Crystal; Space group; System; Theory; Result; measured
trigonal InGaN2; P3m1, trigonal; under uniaxial strain of -3% in the [0001] direction; GW (G0W0@PBEsol); calculated direct band gap 1.264 eV; In0.5Ga0.5N (alloy, wurtzite, P63mc): band gap 1.75 eV (film, 295 K, optical absorption)
monoclinic AcLaTl2Se2S2; P2/m, monoclinic; -; PBEsol+SOC; calculated direct band gap 1.858 eV; -
tetragonal zinc tin antimonide; I-42d, tetragonal; (110) in-plane biaxial strain of -0.75%; HSE06 hybrid DFT; "calculated direct band gap 0.522 eV; E(ε) − E(0) 1.113 meV per atom; mean in-plane normal stress in the tension-positive convention -0.759 GPa"; unstrained ZnSnSb2 (chalcopyrite, I-42d): band gap 0.4 eV
rhombohedral NaBi2TaO6; R3, rhombohedral; under biaxial strain of +3% in the (10-10) plane, other dimensions fixed; DFT (PBEsol); calculated direct band gap 3.192 eV; -
tetragonal Cs2YbCl4; I4/mmm, tetragonal; (001) in-plane biaxial strain of -0.75%; HSE06 hybrid DFT; "calculated direct band gap 2.768 eV; E(ε) − E(0) 0.567 meV per atom; mean in-plane normal stress in the tension-positive convention -0.331 GPa"; -
tetragonal Sr4GeS5; I4, tetragonal; at a pressure of 4 GPa; optB88-vdW; calculated direct band gap 2.561 eV; -
monoclinic NaY2AgSe4; P2/m, monoclinic; at a pressure of 3 GPa; DD-r2SCANH; calculated direct band gap 3.119 eV; -
rhombohedral Pb3GeS3Se; R3m, rhombohedral; keeping the Pb3SnS3Se lattice; optB88-vdW; calculated direct band gap 0.565 eV; -
tetragonal NaAgHgSiTe4; I-4, tetragonal; -; TASK; calculated direct band gap 1.587 eV; -
monoclinic CaSnCl4; C2/m, monoclinic; -; HSEsol; calculated direct band gap 3.853 eV; -
tetragonal Ag2CdSiTe4; I-42m, tetragonal; -; PBEsol+D3(BJ); calculated direct band gap 0.318 eV; -
tetragonal KCuCl2; I-42d, tetragonal; (001) in-plane biaxial strain of -0.75%; r2SCAN meta-GGA; calculated direct band gap 1.844 eV; -